Computed values

PrNi in Cmcm was studied in a learned potential, quasi-harmonic to first order, on a structure that the potential relaxed and DFT didn't, where its α_L (directional avg., 300 K, ML potential) equals 12.1 ppm/°C, its mean Grüneisen constant at room temperature using a machine-learned force field equals 1.32, its (∂P/∂T)_V at room temperature from a machine-learned interatomic potential equals 2.50 MPa/K, its a-axis CTE at room temperature (MLIP) equals 14.0 ppm/°C, its coefficient of thermal expansion in the b direction at room temperature calculated with a machine learning interatomic potential equals 23.9 ppm/°C and its thermal expansion coefficient along the c axis at room temperature from a machine-learned potential equals -1.6 ppm/°C. tetragonal LaZn9Al2 in I4_1/amd, tetragonal was studied in a learned potential, quasi-harmonic to first order, on a structure that the potential relaxed and DFT didn't, where its α_L (directional avg., 300 K, ML potential) equals 20.6 ppm/°C, its mean Grüneisen constant at room temperature using a machine-learned force field equals 2.02, its (∂P/∂T)_V at room temperature from a machine-learned interatomic potential equals 4.80 MPa/K, its a-axis CTE at room temperature (MLIP) equals 21.0 ppm/°C, its coefficient of thermal expansion in the b direction at room temperature calculated with a machine learning interatomic potential equals 21.0 ppm/°C and its thermal expansion coefficient along the c axis at room temperature from a machine-learned potential equals 19.8 ppm/°C. Within a learned potential, quasi-harmonic to first order, on a structure that the potential relaxed and DFT didn't, cubic barium magnesium tungstate (Ba2MgWO6) in Fm-3m, cubic is found to have an α_L (directional avg., 300 K, ML potential) of 9.9 ppm/°C, an average linear CTE (300–1000 K, MLIP) of 11.2 ppm/°C, a mean Grüneisen constant at room temperature using a machine-learned force field of 1.64, a (∂P/∂T)_V at room temperature from a machine-learned interatomic potential of 4.09 MPa/K, an a-axis CTE at room temperature (MLIP) of 9.9 ppm/°C and a coefficient of thermal expansion in the b direction at room temperature calculated with a machine learning interatomic potential of 9.9 ppm/°C. When it is measured, the linear thermal expansion coefficient is 11.9 10⁻⁶/K (298 to 1473 K, high-temperature X-ray diffraction) and the linear thermal expansion coefficient is 12 10⁻⁶/K (cubic perovskite, 298 to 1473 K). C38-type manganese aluminum germanide was studied in a learned potential, quasi-harmonic to first order, on a structure that the potential relaxed and DFT didn't, where its α_L (directional avg., 300 K, ML potential) equals 11.5 ppm/°C, its average linear CTE (300–1000 K, MLIP) equals 12.3 ppm/°C, its mean Grüneisen constant at room temperature using a machine-learned force field equals 1.51, its (∂P/∂T)_V at room temperature from a machine-learned interatomic potential equals 3.80 MPa/K, its a-axis CTE at room temperature (MLIP) equals 12.3 ppm/°C and its coefficient of thermal expansion in the b direction at room temperature calculated with a machine learning interatomic potential equals 12.3 ppm/°C.